Simulation summary

- hexagonal CrSi2 (chromium disilicide) in #181, at 3 GPa: PET-OMat-S+D3(BJ) (machine-learned potential) (remark: without LO-TO splitting) top zone-centre optical mode 500 cm-1 [experimental value: CrSi2 (P6422) at ambient pressure: highest zone-centre phonon 456 cm⁻¹ (single crystal, 295 K, circularly polarised Raman)]
- CrB-type YbSi in Cmcm: DFT-PBEsol (remark: without LO-TO splitting) top zone-centre optical mode 377 cm-1
- rhombohedral AgCrSe2 (silver chromium diselenide) in #160, biaxially strained by +1% in the (0001) plane: DFT (LDA) (remark: without LO-TO splitting) top zone-centre optical mode 278 cm-1 [experimental value: unstrained AgCrSe2 (R3m): highest zone-centre phonon 263.7 cm⁻¹ (single crystal, in the basal plane, 14 K, infrared reflectivity)]
- ZnMgO2 in P4/nmm: DFT-PBE (remark: without LO-TO splitting) top zone-centre optical mode 502 cm-1